1. ZnTe in F-43m: HSE06 with spin-orbit coupling calculated band gap 2.01 eV [measured: band gap 2.39 eV (2 K)]
2. NaCaBe$_{2}$F$_{7}$ (sodium calcium beryllium fluoride) in Pna2$_{1}$: DD-RSH-CAM calculated band gap 14.82 eV
3. Na3As-type trilithium phosphide: DD-RSH-CAM calculated band gap 1.67 eV
4. ordered Cs$_{0.25}$K$_{0.75}$Br in P-6m2: DFT-r2SCAN calculated band gap 4.67 eV
5. Si$_{3}$H(NH$_{2}$)NCl$_{7}$ in P1: r2SCAN+rVV10 calculated band gap 5.47 eV
6. α-plumbous oxide: DFT-HSE06 calculated band gap 1.89 eV [measured: band gap 1.92 eV (α-PbO litharge, tetragonal)]
7. CdTl2SnPo4 in I-42m: r2SCAN+rVV10 calculated band gap 0.15 eV
8. Pb$_{2}$PtI$_{6}$ (lead platinum iodide) in C2/m: DD-r2SCANH with spin-orbit coupling calculated band gap 2.12 eV
9. red copper oxide in Pn-3m: DFT-HSE06 calculated band gap 2.03 eV [measured: band gap 2.2 eV (cuprite)]
10. strontianite (SrCO3) in Pnma: DD-r2SCANH with spin-orbit coupling calculated band gap 8.91 eV
11. FeV(BO$_{3}$)$_{2}$ in R-3: DFT-PBE calculated band gap 0.00 eV
12. TiVMo2O6 in R3: r2SCAN+U+rVV10 calculated band gap 1.01 eV
13. indium oxide chloride in Pmmn: DFT-HSE06 calculated band gap 4.00 eV
14. potassium tellurate(IV) in P-3: DD-r2SCANH with spin-orbit coupling calculated band gap 6.57 eV
15. Sr-Ca-Sn compound SrCa$_{5}$Sn$_{3}$ in Imm2: DFT-HSE06 calculated band gap 1.02 eV
16. α-aluminium orthophosphate: DFT-HSE06 calculated band gap 7.72 eV [measured: AlPO4 (phase not stated): optical gap 8.1 eV]
17. Cs$_{7}$V$_{2}$F$_{11}$ (cesium vanadium fluoride) in I4/mmm: r2SCAN+U calculated band gap 2.56 eV
18. sodium aluminum hydroxycarbonate in Imma: DFT-HSE06 calculated band gap 7.06 eV
19. BaNiAs2 in Cmcm: DFT-HSE06 calculated band gap 0.83 eV
20. Cs2LiScBr6 in P-3m1: DFT-HSE06 calculated band gap 4.50 eV
21. CsCl-type thallium monoiodide: DFT-PBE calculated band gap 1.82 eV [measured: TlI (Cmcm): band gap 2.87 eV (single crystal, 2 K, polarised reflectance)]
22. beta-manganous sulfide: DFT-HSE06 calculated band gap 3.36 eV
23. W$_{4}$OsC$_{3}$ (tungsten osmium carbide) in R-3m: DFT-r2SCAN calculated band gap 0.00 eV
24. ScBC in P63/mmc: rev-vdW-DF2 calculated band gap 0.00 eV
25. LiCuAl$_{2}$Se$_{4}$ (lithium copper aluminum selenide) in Pc: DD-RSH-CAM with spin-orbit coupling calculated band gap 3.84 eV
26. MnFe2Se4 in I-42m: DFT-HSE06 calculated band gap 1.24 eV
27. Cs$_{2}$CdRuTe$_{4}$ (cesium cadmium ruthenium telluride) in I-42m: r2SCAN+rVV10 calculated band gap 0.05 eV
28. BeAl$_{2}$S$_{4}$ (beryllium aluminum sulfide) in Fd-3m: DD-RSH-CAM calculated band gap 3.58 eV
29. Sc-Ru-In compound Sc$_{6}$Ru$_{2}$In in Immm: DFT-r2SCAN calculated band gap 0.00 eV
30. Cd$_{2}$TaO$_{3}$(BO$_{3}$) in Cmcm: DD-r2SCANH with spin-orbit coupling calculated band gap 4.65 eV
31. InAlSb2 in R3m: DFT-HSE06 calculated band gap 1.08 eV
32. VOICl$_{6}$ in P-1: DFT-HSE06 calculated band gap 2.53 eV